Computed values

With DFT (PBEsol), we obtain for wurtzite ZnO (under 2 GPa) (remark: without LO-TO splitting) a top optical phonon of 542 cm-1. Experimentally, ZnO (P63mc) at ambient pressure has a highest zone-centre phonon of 551.7 cm⁻¹ (single crystal, 10 K, inelastic neutron scattering). With PET-MAD-S 1.6 (machine-learned potential), we obtain for ordered Sn0.5Si1.5GeC (#8) (remark: doubtful: it relaxed to a cell whose proportions differ from the given one's by over 8%; without LO-TO splitting) a top optical phonon of 750 cm-1. Calculations on MgCd4S5 (R3m) with MACE-MPA-0 (machine-learned potential) (remark: without LO-TO splitting) yield a top optical phonon of 344 cm-1. With SevenNet-l3i5 (machine-learned potential), we obtain for Sr2SeSO6 (#6) (remark: without LO-TO splitting) a top optical phonon of 891 cm-1. With PET-OMAD-S (machine-learned potential), we obtain for niobium arsenide (NbAs) (#109) (-1% (001) biaxial strain) (remark: without LO-TO splitting) a top optical phonon of 278 cm-1. In experiments on unstrained NbAs (non-centrosymmetric body-centred tetragonal (NbAs type), I41md), the highest zone-centre phonon is 268.2 cm⁻¹ (single crystal, 300 K, polarized micro-Raman). Calculations on L10 MnGa (#123) with r2SCAN meta-GGA (remark: without LO-TO splitting) yield a top optical phonon of 251 cm-1. Calculations on indium carbide (InC) (#186) (constrained to the InN lattice) with SevenNet-0 (machine-learned potential) (remark: without LO-TO splitting) yield a top optical phonon of 482 cm-1. Calculations on KOs2S6 (Fd-3m) with PET-OMat-S (machine-learned potential) (remark: without LO-TO splitting) yield a top optical phonon of 439 cm-1. Calculations on VSi4C5 (#160) with PET-OMat-S (machine-learned potential) (remark: without LO-TO splitting) yield a top optical phonon of 857 cm-1. Calculations on KTlCl2 (P-3m1) with PET-MAD-S 1.6 (machine-learned potential) (remark: without LO-TO splitting) yield a top optical phonon of 151 cm-1. Calculations on lead titanium oxide (PbTiO3) (#160) with DFT (PBEsol) (remark: without LO-TO splitting) yield a top optical phonon of 564 cm-1. When PbTiO3 (tetragonal perovskite, P4mm) is measured, the highest zone-centre phonon is 626.8 cm⁻¹ (ceramic, 300 K, unpolarised Raman). With DFT (PBEsol), we obtain for tantalum germanide (TaGe2) (#139) (remark: without LO-TO splitting) a top optical phonon of 227 cm-1.